crystal; space group; system; observed; theory; remark; result
InGaN2 (indium gallium nitride); Pm, No. 6; Sc at the In position (site 2 of 3), 1 out of 6; In0.5Ga0.5N (alloy, wurtzite, P63mc): band gap = 1.75 eV (film, 295 K, optical absorption); GW (G0W0@r2SCAN); -; "calculated largest Eg near the Fermi energy 1.383 eV; calculated energy separation between the highest filled and lowest empty states 1.383 eV"
Ta4MoS3Se7; R3m, No. 160; -; -; rev-vdW-DF2; -; average DOS within approximately ±0.4 eV of the Fermi level 0.544 states/eV per atom
SrAu5Zn; I-4m2; (100) surface, 7.1 Å film; -; r2SCAN+SOC; doubtful; average DOS within approximately ±0.2 eV of the Fermi level 0.248 states/eV per atom
Pb7S6Se; R-3; neutral S vacancy, 28-atom cell; -; DFT-HSE06; -; "calculated largest Eg near the Fermi energy 0.576 eV; calculated energy separation between the highest filled and lowest empty states 0.576 eV"
HfZrNb2Si2 (hafnium zirconium niobium silicide); I4mm, No. 107; (100) surface plane, slab thickness = 7.6 Å; -; rev-vdW-DF2; -; average DOS within approximately ±0.2 eV of the Fermi level 1.164 states/eV per atom
palladium(II) selenite; -; P at the O position (3-fold site) in a sheet, 1 out of 18; -; DFT-r2SCAN; -; substitution energy E_sub 0.6 eV
PdNi4 intermetallic; -; thin film exposing the (100) face, ~7 Å slab cut parallel to the {211} planes of the cubic parent structure; -; PBEsol+DMFT; -; "largest paramagnetic-state d-shell local moment at long times 0.790 Bohr magnetons; instantaneous d-shell moment (maximum over sites) 1.044 Bohr magnetons; quasi-particle mass in units of the bare band mass 3.311"
GdScO3; P21/m; (010) surface, 7.7 Å film; -; DFT-r2SCAN; -; electron affinity 1.2 eV
MnAu2Zn; Fm-3m; (110) surface, 8.9 Å film; -; optPBE-vdW; doubtful; spin polarization near the Fermi level -23.64 %
Al2PAs; P3m1, No. 156; neutral vacancy on the P sublattice (site 2 of 4), relative to the pure elements, supercell of 64 atoms; -; DFT (LDA); doubtful: it includes the strain energy of another functional's geometry; E_form 4.1 eV
Ti3Nb3GeSi2; -; thin film exposing the (10-10) face, roughly 12 angstroms thick, using the ordered phase's crystallographic axes; -; optB88-vdW; -; average DOS within approximately ±0.2 eV of the Fermi level 0.871 states/eV per atom
ω-tungsten diboride; -; Y at the W position, with 25% yttrium; -; DFT-PBEsol; -; average DOS within approximately ±0.4 eV of the Fermi level 0.263 states/eV per atom
cadmium monoxide; Pm-3n, No. 223; (111) surface plane, slab thickness = 7.2 Å; -; DFT-r2SCAN; -; valence band maximum below the vacuum level 6.1 eV
Li2BaCd2Ge2; R-3m; -; -; PET-MAD-S 1.6 (machine-learned potential); -; lowest ω_opt(Γ) (< 0 if imaginary) 57.50 cm-1
CoCu2 intermetallic; P-6m2, No. 187; (11-20) surface plane, slab thickness = 3.7 Å; -; HSEsol; -; calculated energy gap 0.0 eV
Ti11Sb5 (titanium antimonide); C2, No. 5; neutral N interstitial, 32-site supercell; -; DFT-r2SCAN; -; maximum displacement of a host atom from its unrelaxed position 0.254 Å
RbKAlF5; Pmmm; -; -; GW (G0W0@PBE); -; "calculated largest Eg near the Fermi energy 10.14 eV; calculated energy separation between the highest filled and lowest empty states 10.14 eV"
Li3Hg2In3Se6S2; P1, No. 1; -; -; DFT-HSE06; -; enthalpy of formation -0.8 eV per atom
Al2S2ClBr; Cm; neutral S vacancy (site 2 of 2), 36-atom cell; -; HSE06+D3; -; "calculated largest Eg near the Fermi energy 3.166 eV; calculated energy separation between the highest filled and lowest empty states 3.166 eV"
Pd4GaAl3 intermetallic; R3, No. 146; neutral N interstitial, relative to the pure elements, supercell of 32 atoms; -; WC; doubtful: it includes the strain energy of another functional's geometry; E_form 1.6 eV
Y3O4Cl; Cmcm; S substituting for O (site 1 of 3), 1 in 16; -; DFT-HSE06; -; substitution energy E_sub 2.9 eV
ZrNb2Te6 (zirconium niobium telluride); C2/m, No. 12; isolated sheet, 1 monolayer; -; DFT (LDA); -; electron work function 4.9 eV
ZrWMoN2; Cc; -; -; DFT-HSE06; -; average DOS within approximately ±0.2 eV of the Fermi level 0.242 states/eV per atom
Ta2Nb2Mn intermetallic; I4/mmm, No. 139; neutral vacancy on the Ta sublattice, relative to the pure elements, supercell of 25 atoms; -; DFT-HSE06; doubtful: it includes the strain energy of another functional's geometry; E_form 4.8 eV